Simulation summary

CsRbTl2F6 (R3) by r²SCAN → V/N 21 Å³/atom
RbLiMg2F6 (P-31m, #162) by r²SCAN → V/N 15 Å³/atom
MgTe2O5 (P42/nbc, #133) by HSEsol → net magnetic moment μ 0.0 Bohr magnetons per atom
Rb3GdCl6 (P21/c) by r2SCAN+rVV10 → ρ_calc 3.11 g/cm³, energy relative to the most stable decomposition products 22 meV/atom, E_coh 3.95 eV per atom
CoNiGa2 (P4/mmm, #123) by r²SCAN → net magnetic moment μ 0.2 Bohr magnetons per atom
FeTiO3 (Cc) by r2SCAN+U → ρ_calc 4.79 g/cm³, energy relative to the most stable decomposition products 25 meV/atom; vs experiment: FeTiO3 (ilmenite, R-3): density 4.788 g/cm³ (at STP)
TlFe2F7 (Ima2, #46) by r2SCAN+U → V/N 15 Å³/atom
K2TlBi (Fm-3m, #225) by HSE06 with spin-orbit coupling → calculated band-gap energy 0.0 eV
Cs2TlNiO4 (Aem2, #39) by r2SCAN+U → E_form -1.1 eV per atom
Ca5SbAs2 (I4/mcm, #140) by GGA-PBE → net magnetic moment μ 0.1 Bohr magnetons per atom
LiAlS2 (P3121, #152) by a learned potential, which relaxed it where DFT didn't → average atomic volume at the MLIP-relaxed geometry 18.94 Å³/atom, MLIP formation energy of the MLIP-relaxed structure -1.439 eV per atom, ΔE_hull from MLFF-only structural relaxation 94 meV/atom
FeTaO4 (C2/m, #12) by r²SCAN → E_form -2.5 eV per atom
CsNiWCl6 (Pmma, #51) by r2SCAN+U+rVV10 → maximum local magnetic moment 1.81 Bohr magnetons, μ_0M_s 0.00 T, ferromagnetic stabilization energy relative to the lowest competing magnetic order -181 meV per magnetic atom
K2SnBr6 (Pc, #7) by GGA-PBEsol → ρ_calc 3.43 g/cm³; vs experiment: K2SnBr6 (phase not stated): density 3.783 g/cm³
DyAgSb2 (P4/nmm, #129) by r²SCAN → V/N 24 Å³/atom; vs experiment: volume 23.78 Å³/atom (diffraction)
cubic KClO4 (F-43m) by diffusion Monte Carlo on cohesion (with LDA's fixed nodes) → DMC atomization energy per atom 2.75 eV per atom
LaCu(CN2)S (Cmcm, #63) by HSEsol → V/N 19 Å³/atom
Hf6CoSb2 (P-62m) by r²SCAN → E_form -0.5 eV per atom
LiAgAl2S4 (I-4, #82) by GGA-PBE → ρ_calc 2.95 g/cm³, energy relative to the most stable decomposition products -2 meV/atom, E_coh 3.94 eV per atom
PdF4 (R-3) by r²SCAN → G 25 GPa, Young's modulus 63 GPa
YBO3 (R-3c, #167) by GGA-PBE → ρ_calc 4.05 g/cm³, energy relative to the most stable decomposition products 22 meV/atom, E_coh 7.06 eV per atom
Ba12Cr10O25(BO3)2 (R3, #146) by r2SCAN+U → E_form -2.7 eV per atom
Bi3NF6 (Pbcm, #57), compare: mixture by LDA → calculated Kohn–Sham gap in the local-density approximation (LDA) 1.81 eV
OsHg (P4/mmm, #123), spin-restricted by r²SCAN → ρ_calc 19.10 g/cm³, E_coh 3.06 eV per atom, density of states at the Fermi level 1.48 per eV per atom
NdPtGe (Imm2, #44) by GGA-PBE → E_form -1.1 eV per atom
BaN2 (C2/c, #15) by r²SCAN → V/N 18 Å³/atom; vs experiment: volume 18.39 Å³/atom (295 K, diffraction)
Li2SeO4·H2O (P21) by r2SCAN+rVV10 → V/N 11 Å³/atom; vs experiment: volume 11.30 Å³/atom (293 K, diffraction)
LuSc3(BO3)4 (R32, #155) by r²SCAN → E_form -3.3 eV per atom
RaFeO3 (P63mc) by r2SCAN+U → ρ_calc 7.96 g/cm³, energy relative to the most stable decomposition products 29 meV/atom
ScVAl4 (F-43m) by r²SCAN → ρ_calc 3.42 g/cm³, energy relative to the most stable decomposition products 136 meV/atom, E_coh 4.14 eV per atom, density of states at the Fermi level 0.37 per eV per atom
RbH2PO4 (P1, #1) by HSE06 → calculated band-gap energy 6.8 eV
SrAlBO4 (P63) by r²SCAN → ρ_calc 3.82 g/cm³, E_coh 6.37 eV per atom